DFT results

Q: What does HSE06+D3(BJ) give for vanadium(V) oxide [P-1]?
A: The m_e* is 3.28 m_0.

Q: What does r2SCAN+rVV10 give for lithium trisilicate [Pbcm]?
A: The m_e* is 0.54 m_0.

Q: What does DFT (LDA) give for C10H4N4S4 [P21/c]?
A: The m_e* is 3.79 m_0.

Q: What does DFT (PBEsol) give for Cd4GeSiO8 [P2/m] (+2.4% biaxial strain parallel to (010))?
A: The m_e* is 0.15 m_0.

Task: estimate the DFT (LDA) result for Pb2MgSe3 [Immm].
Answer: m_e* 0.18 m_0

Q: What does r2SCAN+D3(BJ) give for C3H9BrSn [P21/m]?
A: The m_e* is 0.57 m_0.

Task: estimate the DFT (r2SCAN) result for ZrTi3Pt4In2Sb2 [C2] (at the lattice parameters of ZrTi3Ni4In2Sb2) (remark: doubtful).
Answer: m_e* 0.70 m_0

Q: What does hybrid DFT (HSE06) give for spinel ZnGa2O4 [Fd-3m] (+1.6% uniaxial strain along [001])?
A: The m_e* is 0.27 m_0.

Q: What does rev-vdW-DF2 give for Mo3SSe5 [Cm] (-0.75% biaxial strain parallel to (001)) (remark: doubtful)?
A: The m_e* is 0.59 m_0.

Q: What does r2SCAN+D3(BJ) give for C5H10CdN4O4S2 [P212121] (under an applied pressure of 4 GPa)?
A: The m_e* is 3.02 m_0.

When Bi2S3 (Pnma) is measured, the electron mass is 0.76 m_e (polycrystal, 3.4e+19 carriers per cm³, 295 K).
Task: estimate the rev-vdW-DF2 result for bismuth(III) sulfide [P21/c] (remark: doubtful: it relaxed to a cell whose proportions differ from the given one's by over 8%).
Answer: m_e* 0.15 m_0

Task: estimate the TASK result for Ga2Al3As4Sb [Imm2] (remark: doubtful).
Answer: m_e* 0.21 m_0

Task: estimate the DFT (r2SCAN) result for Zn6SSeTe4 [P3m1].
Answer: m_e* 0.16 m_0

Q: What does DFT (r2SCAN) give for Pb3ZrTi2O9 [Pm] (uniaxially strained by +0.8% along [001]) (remark: doubtful)?
A: The m_e* is 1.15 m_0.

Q: What does MS2 give for RbK2Tl3I6 [C2/m]?
A: The m_e* is 0.46 m_0.

Q: What does rev-vdW-DF2 give for β-tin monoselenide (uniaxially strained by +1% along [001]) (remark: doubtful: the gap is so narrow that the bands may be inverted)?
A: The m_e* is 0.19 m_0.

Task: estimate the DFT (r2SCAN) result for BaZn7O8 [P3m1].
Answer: m_e* 0.22 m_0

Task: estimate the hybrid DFT (HSE06) result for cadmium diphosphide [Pna21] (+2% biaxial strain parallel to (100)).
Answer: m_e* 0.52 m_0

Task: estimate the DFT (r2SCAN) result for MgZn7S4Se4 [P3m1].
Answer: m_e* 0.18 m_0

Task: estimate the MGGAC result for β-krypton difluoride [P42/mnm] (under an applied pressure of 8 GPa).
Answer: m_e* 0.89 m_0

Q: What does DFT (PBEsol) give for Bi2GeO5 [Cmc21] (-1% biaxial strain parallel to (100))?
A: The m_e* is 0.47 m_0.

Q: What does LDA+U give for Li2MoO4 [Fd-3m]?
A: The m_e* is 2.16 m_0.

Q: What does DFT (r2SCAN) give for Sc3InAlN5 [R3m] (+1.5% biaxial strain parallel to (10-10)) (remark: doubtful)?
A: The m_e* is 0.49 m_0.

Task: estimate the DFT (r2SCAN) result for cubic potassium hexabromotellurate (uniaxially strained by -2% along [001]).
Answer: m_e* 0.39 m_0